DFT results

According to HSE06@PBE, rock-salt CaTe (pressure: 1 GPa) has a computed band gap of 2.24 eV. In the lab, CaTe (Fm-3m) at ambient pressure shows an optical gap of 4.1 eV.
According to PET-OMAD-S (machine-learned potential), sinoite (Si2N2O) (pressure: 4 GPa) has a volume of 11.6 Å³/atom. In experiments on Si2N2O (Cmc21) at ambient pressure, the volume is 11.76 Å³/atom (diffraction).
According to DFT (PBEsol), MoWTaAs3 (P3m1) (same cell size and shape as TaWMoP3) has a resistivity times mean free path, ρλ (along c) of 10.89 10⁻¹⁶ Ω m².
According to DFT-LDA, GaSrGeH (P3m1) ((0001) biaxial strain, ε = +0.5%) has a volume of 18.2 Å³/atom.
At the DFT (PBEsol) level, CdAg (Pm-3m) (pressure: 3 GPa) shows a volume of 17.6 Å³/atom. Measurements on CdAg (Pm-3m) at ambient pressure find a volume of 18.46 Å³/atom (diffraction).
At the DFT (PBEsol) level, GaAlN2 (P3m1) shows an electron effective mass of 0.24 m_e.
At the PET-OMAD-S (machine-learned potential) level, Heusler GaNi2Zr (Fm-3m) (remark: without LO-TO splitting) shows a highest zone-center phonon of 222 cm-1.
At the WC level, ZnO ((0001) plane strained biaxially by +1.6%, remaining dimensions unchanged) shows an electron effective mass of 0.14 m_e. As measured, unstrained ZnO (P63mc) has an electron mass of 0.27 m_e (mean value).
At the r2SCAN+rVV10 level, IrHf2 (I4/mcm) shows a computed band gap of 0.00 eV.
At the DFT (PBEsol) level, vacancy-ordered double perovskite SnCs2Cl6 ((001) biaxial strain, ε = +0.5%) (remark: without LO-TO splitting) shows a highest zone-center phonon of 294 cm-1. Measurements on unstrained SnCs2Cl6 (vacancy-ordered double perovskite, Fm-3m) find a highest zone-centre phonon of 308 cm⁻¹ (powder, Raman spectroscopy).
At the PET-OMat-S (machine-learned potential) level, Zr2HfC (P63/mmc) shows a formation energy of -0.46 eV/atom.
According to DFT (PBEsol), antiperovskite InNi3N has an electron-phonon coupling constant λ of 0.323 and an electrons' mean free path at 300 K of 8.658 nm.
At the rSCAN level, ZnCdTe2 (P3m1) shows a hole mass (harmonic mean over directions) of 0.258 m_e.
At the DFT (PBEsol) level, Al2GaNAs2 (I-4m2) shows a formation energy of -0.46 eV/atom.
According to GW (G₀W₀@PBE), zinc-blende ZnS (F-43m) has a computed band gap of 3.37 eV. Measurements on ZnS (F-43m) find a band gap of 3.66 eV (β).
At the DFT-LDA level, rock-salt CaS (Fm-3m) (+1.6% biaxial strain in the (111) plane, other dimensions held) shows an energy relative to the unstrained cell of 5.311 meV/atom and a mean in-plane stress, positive in tension of 2.370 GPa.
According to Vashishta (force field), 2H-SiC (P63mc) (+1.2% uniaxial strain along [0001]) has an energy relative to the unstrained cell of 1.371 meV/atom and a uniaxial stress, positive in tension of 3.628 GPa.
According to DFT-LDA, CoRuSi2 (P4/mmm) has a formation energy of -0.58 eV/atom.
According to DFT (PBEsol), cubic BaF2 (-1.5% uniaxial deformation along [110]) has a density of 4.996 g/cm³, a mean distance to the nearest neighbour of 2.656 Å, a shortest distance from Ba to its first shell of neighbours of 2.656 Å, a longest distance from Ba to its first shell of neighbours of 2.675 Å and a mean transverse strain of 0.482 %. In the lab, unstrained BaF2 (CaF2 type, Fm-3m) shows a density of 4.893 g/cm³.
According to DFT (r2SCAN), Al2Ta3TiC2 (P3m1) has a bulk modulus of 194 GPa.
At the DFT (r2SCAN) level, γ-AlTi shows a resistivity at 300 K of 17.1 μΩ cm. Experiment gives AlTi (phase not stated) a resistivity of 48.5 μΩ cm (fused sample).
At the DFT (r2SCAN) level, AlInN2 (P3m1) ((0001) biaxial strain, ε = -1.6%) shows an energy relative to the unstrained cell of 7.236 meV/atom and a mean in-plane stress, positive in tension of -5.663 GPa.
According to HSE06@PBE, Be2C (Fm-3m) (-1.5% biaxial strain in the (001) plane) has a computed band gap of 1.81 eV.
At the DFT (r2SCAN) level, GaCuAg (P3m1) shows a lowest optical phonon at the zone centre (negative if imaginary) of 66.90 cm⁻¹.
According to DFT (r2SCAN), Nb2TaTi (P4mm) (remark: without LO-TO splitting) has a highest zone-center phonon of 227 cm-1.
According to PET-OMAD-S (machine-learned potential), GaRhLi2 (F-43m) has a volume of 12.9 Å³/atom. Experimentally, it has a volume of 13.72 Å³/atom (diffraction).
According to DFT (r2SCAN), tetragonal YC2 (-3% uniaxial deformation along [001]) has a resistivity times mean free path, ρλ (in the basal plane) of 12.65 10⁻¹⁶ Ω m², a resistivity times mean free path, ρλ (along c) of 7.585 10⁻¹⁶ Ω m², an energy relative to the unstrained cell of 21.04 meV/atom and a uniaxial stress, positive in tension of -17.25 GPa.
At the DFT (PBEsol) level, CdTe shows a hole mass (harmonic mean over directions) of 0.137 m_e, a shear modulus (Hill average) of 14.06 GPa, a Young's modulus (Hill average) of 37.90 GPa, an elastic constant C11 of 52.73 GPa and an elastic constant C12 of 35.73 GPa. In the lab, it shows a hole mass of 0.63 m_e (zincblende, 300 K), a shear modulus of 14.2 GPa, a Young's modulus of 37.3 GPa, a C11 of 53 GPa (zincblende) and a C12 of 37.4 GPa (zinc blende, 298 K).
At the DFT (PBEsol) level, AlB2P2As (I-4m2) shows an elastic constant C13 of 74.29 GPa, an elastic constant C33 of 247.7 GPa, an elastic constant C44 of 99.27 GPa, a Poisson's ratio (Hill average) of 0.211, a Vickers hardness (empirical estimate) of 13.35 GPa and a longitudinal speed of sound in a polycrystal of 8.397 km/s.
According to PBE+SOC, AgAu (P4/mmm) has a density of states within about 0.2 eV of the Fermi level of 0.236 states/eV per atom and a mean Fermi velocity of 11.75 10⁵ m/s.
According to PET-MAD-S 1.6 (machine-learned potential), InAuPdSn (P3m1) has a shear modulus (Hill average) of 23.59 GPa, a Young's modulus (Hill average) of 65.06 GPa, an elastic constant C11 of 113.6 GPa, an elastic constant C12 of 96.47 GPa, an elastic constant C13 of 56.93 GPa and an elastic constant C33 of 157.3 GPa.
According to DFT-LDA, rock-salt ZrC (Fm-3m) (pressure: 1.5 GPa) has a density of states within about 0.2 eV of the Fermi level of 0.151 states/eV per atom and a mean Fermi velocity of 5.662 10⁵ m/s.